Calculated properties

When the Bi(Se) defect (site 2 of 3) in Rb2SSb2Se3 (space group P1, triclinic) (site fraction 1/12) is calculated with DFT-HSE06, the lattice constant a is 6.978 Å, the lattice constant b is 6.952 Å, the lattice constant c is 7.224 Å, the mean distance from the doped site to its 2 nearest neighbours is 2.932 Å and the change in volume per atom is 2.310 %.
We ran DFT-r2SCAN on the Te(I) defect in CaINSr (space group P63mc, hexagonal) (site fraction 1/8) and found that its lattice constant a is 3.901 Å, its lattice constant c is 15.02 Å, its mean distance from the doped site to its 6 nearest neighbours is 3.321 Å and its change in volume per atom is -0.316 %.
When the Ag(Sn) defect in Ti-Sn compound Ti2Sn (space group P63/mmc, hexagonal) (site fraction 1/12) is calculated with DFT-r2SCAN, the lattice constant a is 4.719 Å, the lattice constant c is 5.631 Å, the mean distance from the doped site to its 11 nearest neighbours is 2.910 Å and the change in volume per atom is -0.255 %.
When calcium manganese pyrophosphate (space group P-1, triclinic) is calculated with DFT-PBEsol, the lattice constant a is 6.507 Å, the lattice constant b is 6.578 Å and the lattice constant c is 6.689 Å. Measurements on CaMnP2O7 (P-1) find a = 6.562, b = 6.604, c = 6.61 Å (X-ray diffraction, on the paper's own axes).
When the Re(In) defect in pyrochlore-type indium disilicate (site fraction 1/8) is calculated with DFT-r2SCAN, the lattice constant a is 9.406 Å, the mean distance from the doped site to its 2 nearest neighbours is 2.053 Å and the change in volume per atom is -0.815 %.
When the strontium palladium phosphide SrPd3P (space group C2/m, monoclinic) is calculated with DFT-r2SCAN, the lattice constant a is 8.371 Å, the lattice constant b is 8.371 Å and the lattice constant c is 5.299 Å.
When the Br(S) defect (site 3 of 4) in lead tin sulfide PbSn3S4 (space group Pm, monoclinic) (site fraction 1/16) is calculated with r2SCAN+rVV10, the lattice constant a is 6.304 Å, the lattice constant b is 3.995 Å, the lattice constant c is 8.382 Å, the mean distance from the doped site to its 5 nearest neighbours is 3.127 Å and the change in volume per atom is 1.416 %.
When the Se(S) defect (site 3 of 6) in bismuth indium sulfide Bi3InS6 (space group Cm, monoclinic) (site fraction 1/18) is calculated with r2SCAN+D3(BJ), the lattice constant a is 6.866 Å, the lattice constant b is 3.964 Å, the lattice constant c is 18.74 Å, the mean distance from the doped site to its 3 nearest neighbours is 2.825 Å and the change in volume per atom is 0.673 %.
When Sn7Ge2Si5 (space group Imm2) is calculated with DFT-r2SCAN, the lattice constant a is 4.230 Å, the lattice constant b is 4.261 Å and the lattice constant c is 42.63 Å.
We ran DFT-r2SCAN on Ca substituting for La (15-fold site) in La2Zn5Sn (space group P21/m) (1 in 8) and found that its lattice constant a is 4.519 Å, its lattice constant b is 9.109 Å, its lattice constant c is 8.629 Å, its mean distance from the doped site to its 15 nearest neighbours is 3.231 Å and its change in volume per atom is -0.753 %.
We ran r2SCAN+rVV10 on the Ni(In) defect (site 2 of 2) in 3R-indium monoselenide (site fraction 1/14) and found that its lattice constant a is 4.013 Å, its lattice constant c is 24.93 Å, its mean distance from the doped site to its 4 nearest neighbours is 2.381 Å and its change in volume per atom is -1.861 %.
We ran DFT-r2SCAN on the Ag(Rh) defect in Ir-Rh-In compound IrRhIn2 (space group P4/mmm, tetragonal) (site fraction 1/8) and found that its lattice constant a is 4.624 Å, its lattice constant c is 3.138 Å, its mean distance from the doped site to its 8 nearest neighbours is 2.848 Å and its change in volume per atom is 0.970 %.
We ran DFT-r2SCAN on the La(Sr) defect in double perovskite CoMoO6Sr2 (space group I4/m, tetragonal) (site fraction 1/6) (remark: not the ground state) and found that its lattice constant a is 5.547 Å, its lattice constant c is 7.965 Å, its mean distance from the doped site to its 12 nearest neighbours is 2.763 Å and its change in volume per atom is 0.269 %.
We ran DFT-HSE06 on zirconia (space group C2/m, monoclinic) and found that its lattice constant a is 6.146 Å, its lattice constant b is 8.889 Å and its lattice constant c is 5.728 Å.
We ran DFT-PBEsol on AsPU (space group P4/nmm, tetragonal) and found that its lattice constant a is 3.812 Å, its lattice constant c is 7.787 Å, its density is 10.10 g/cm³, its mean distance to the nearest neighbour is 2.715 Å and its shortest distance between two atoms is 2.695 Å.
We ran DFT-r2SCAN on the Sb(Bi) defect in indium bismuth selenide In3Bi3Se8 (space group R-3m, rhombohedral) (site fraction 1/6) and found that its lattice constant a is 8.510 Å, its lattice constant c is 20.44 Å, its mean distance from the doped site to its 6 nearest neighbours is 2.899 Å and its change in volume per atom is -0.621 %.